First-principles data

Within PBE+D3(BJ), rhombohedral Cd$_2$HgMg$_2$Se$_5$ (R3m, No. 160) is found to have an electron effective mass m* of 0.07 m_e.
tetragonal ordered PbS$_{0.5}$Se$_{0.5}$ (P4mm, No. 99) was studied in MACE-MPA-0 (machine-learned potential) (remark: doubtful: it includes the strain energy of another functional's geometry), where its E − E(P4/nmm) equals 3.16 meV atom⁻¹.
tetragonal CuKO (P4/mmm, No. 123) was studied in MACE-MPA-0 (machine-learned potential), where its volume per atom equals 21 Å³/atom. Measurements on CuKO (I-4m2) find a volume of 19.82 Å³/atom (diffraction).
tetragonal AlLa$_2$O$_6$Ru (P4/mmm, No. 123) (pressurized to 9 GPa) was studied in PET-OMat-S (machine-learned potential), where its volume per atom equals 11 Å³/atom.
Within r2SCAN, orthorhombic AlBa$_4$FeNb$_2$O$_{12}$ (Amm2, No. 38) (+3% uniaxial deformation along [010]) is found to have a magnetic moment per atom of 0.2 μB/atom.
Within PBE+D3(BJ), orthorhombic antimony oxybromide (Pnma, No. 62) is found to have a lowest optical-branch frequency at the BZ center (negative for an imaginary mode) of 39.06 cm⁻¹.
Co8NbTiW2 (P3m1) was studied in PET-OMat-S (machine-learned potential), where its bulk modulus B$_0$ equals 210 GPa.
Within PBE, rhombohedral Ge$_3$PbRu$_4$ (R3, No. 146) is found to have a volume per atom of 16 Å³/atom.
Within SevenNet-0 (machine-learned potential), orthorhombic Si$_8$Ti$_3$V (Amm2, No. 38) is found to have a volume per atom of 14 Å³/atom.
CuAu-ordered In$_{0.5}$Ga$_{0.5}$Sb was studied in PBEsol, where its ΔE$_f$ equals -0.1 eV atom⁻¹.
4H-silicon carbide (+1% (0001) biaxial strain) was studied in PET-OMat-S (machine-learned potential) (remark: without LO-TO splitting), where its highest-frequency Γ mode without LO–TO splitting equals 889 cm⁻¹. When unstrained SiC (3-layer polytype, F-43m) is measured, the highest zone-centre phonon is 795 cm⁻¹ (Raman).
Within PBE, orthorhombic HfMo$_2$O$_8$Zr (C222, No. 21) is found to have a D(E) averaged from about 0.4 eV below to about 0.4 eV above E$_F$ of 0.349 states/eV per atom, a spin polarization near E$_F$ of 74.19 % and a maximum site-projected spin moment of 1.553 μ_B.